Computed values

* akimotoite (MgSiO3) (R-3): r2SCAN meta-GGA volume 9 Å³/atom; vs experimental value: volume 8.75 Å³/atom (diffraction)
* ordered Mg$_{0.5}$Cd$_{0.5}$Te (No. 115), +3% isotropic strain within the (001) plane: r2SCAN+D3(BJ) volume 34 Å³/atom
* Sb$_2$SnSe$_5$ (No. 1), -1.6% isotropic strain within the (001) plane: SCAN+rVV10 volume 33 Å³/atom
* Mg2Zn2SeTe3 (Cm): MACE-MPA-0 (machine-learned potential) volume 30 Å³/atom